At the GFN1-xTB (tight binding) level, Al$_2$PAs in No. 156 (uniaxially strained by -2% along [0001]) shows an energy relative to the unstrained cell of 3.342 meV/atom and a uniaxial stress, positive in tension of -2.491 GPa. According to PBEsol, WC2 in P63/mmc has a density of 12.48 g/cm³, a mean distance to the nearest neighbour of 1.819 Å, a lattice constant a of 2.734 Å, a lattice constant c of 17.10 Å and a mean distance from the C site to its 3 nearest neighbours of 1.681 Å. According to LDA, SnSSe in No. 156 has a calculated smallest direct gap of 0.597 eV. According to AM05, ZrGeSi$_2$O$_8$ in No. 12 (at a pressure of 6 GPa) has a mean electron mass of 1.02 m_e. According to LDA, CoBi$_2$GeO$_6$ in No. 146 has a lattice constant a of 5.493 Å, a lattice constant c of 13.24 Å, a density of 9.294 g/cm³, a mean distance to the nearest neighbour of 1.999 Å, a shortest distance from Ge to its first shell of neighbours of 1.875 Å and a longest distance from Ge to its first shell of neighbours of 1.945 Å. According to PBEsol, Hg4SSeTe2 in #160 has an energy of formation of -0.14 eV/atom. At the PBE level, tin zirconium rhenium selenide (SnZrReSe$_6$) in No. 156 shows a density of states within about 0.2 eV of the Fermi level of 0.365 states/eV per atom, a spin polarisation near the Fermi level of 40.51 % and a largest spin moment on one atom of 1.092 μB. At the PET-OMAD-S (machine-learned potential) level, Ga$_3$AlN$_3$Sb in No. 156 shows an energy of formation of -0.37 eV/atom. According to optB88-vdW, calcium titanium tin oxide (Ca$_2$TiSnO$_6$) in No. 123 has a hole mass (harmonic mean over directions) of 1.191 m_e. According to PBE, magnesium cadmium zinc sulfide (MgCd$_2$ZnS$_4$) in No. 82 has a static permittivity of 9.0. According to PBE, Hg$_2$SeTe in No. 156 has a volume of 33.9 Å³/atom. According to PBE, Ga$_3$Al$_3$AsP$_5$ in No. 1 has a volume of 21.3 Å³/atom. When PtSe2 (P-3m1) is measured, the plasma energy is 1.09 eV (in the basal plane, 10 K, Drude-Lorentz fit to infrared conductivity) and the plasma energy is 1.09 eV (in the basal plane, at 10 K, from infrared reflectivity, on a single crystal). At the PBE+D3(BJ) level, 1T-PtSe2 in P-3m1 shows a density of states within about 0.2 eV of the Fermi level of 0.242 states/eV per atom, a mean Fermi velocity of 4.664 10⁵ m/s, a Drude plasma energy (in the basal plane) of 3.090 eV, a Drude plasma energy (along c) of 2.626 eV, a resistivity times mean free path, ρλ (mean over directions) of 28.08 10⁻¹⁶ Ω m² and a resistivity times mean free path, ρλ (in the basal plane) of 26.62 10⁻¹⁶ Ω m². At the PBE level, the Mg-Co-Pt-Sn compound Mg$_4$CoPt$_4$Sn$_6$ in No. 160 shows a lattice constant a of 4.474 Å and a lattice constant c of 55.16 Å. According to PBE, lead tin telluride (Pb$_3$SnTe$_4$) in No. 123 (+2.4% biaxial (001) strain at constant perpendicular cell length) has a mean distance to the nearest neighbour of 3.259 Å, a shortest distance from Sn to its first shell of neighbours of 3.231 Å and a longest distance from Sn to its first shell of neighbours of 3.341 Å. At the PBEsol level, defect chalcopyrite HgGa$_2$S$_4$ in No. 82 shows a mean electron mass of 0.18 m_e. Experiment gives unstrained ZrTe2 (P-3m1) a = 3.946, c = 6.624 Å (single crystal, single-crystal X-ray diffraction) and a density of 6.38 g/cm³. At the PBE+D3(BJ) level, ZrTe2 in P-3m1 (-0.5% biaxial strain in the (0001) plane) shows a lattice constant a of 3.846 Å, a lattice constant c of 6.534 Å, a density of 6.871 g/cm³, a mean distance to the nearest neighbour of 2.878 Å, a shortest distance from Te to its first shell of neighbours of 2.878 Å and a longest distance from Te to its first shell of neighbours of 2.878 Å. At the vdW-DF level, copper indium gallium selenide (Cu$_2$InGaSe$_4$) in No. 82 (uniaxially strained by +1.5% along [001]) shows an energy relative to the unstrained cell of 0.636 meV/atom and a uniaxial stress, positive in tension of 0.507 GPa. When ZnTiO3 (R-3) is measured, the density is 5.12 g/cm³ (298 K). At the PBEsol level, zinc titanium oxide (ZnTiO$_3$) in No. 12 shows a lattice constant a of 12.82 Å, a lattice constant b of 3.166 Å, a lattice constant c of 5.814 Å, a density of 4.639 g/cm³, a mean distance to the nearest neighbour of 1.856 Å and a β of the conventional cell of 101.9 °. At the LDA level, Hg3SeTe2 in P3m1 (remark: without LO-TO splitting) shows a top optical phonon of 167 cm-1. At the LDA level, cesium lead tin iodide (Cs$_2$PbSnI$_6$) in No. 26 shows a longest distance from Pb to its first shell of neighbours of 3.310 Å. At the PBEsol level, beta-TiPt shows a density of states within about 0.2 eV of the Fermi level of 1.400 states/eV per atom and a mean Fermi velocity of 3.947 10⁵ m/s. In the lab, unstrained BiTe (Fm-3m) shows a volume of 33.85 Å³/atom (diffraction). According to PET-OMAD-S (machine-learned potential), bismuth telluride (BiTe) in No. 225 ((110) biaxial strain, ε = +1.5%) has a volume of 32.7 Å³/atom. At the PET-OMat-S (machine-learned potential) level, the Fe-Ru-Co-Ni compound FeRuCo$_2$Ni$_2$ in No. 6 (uniaxially strained by +1% along [010]) shows a volume of 11.6 Å³/atom.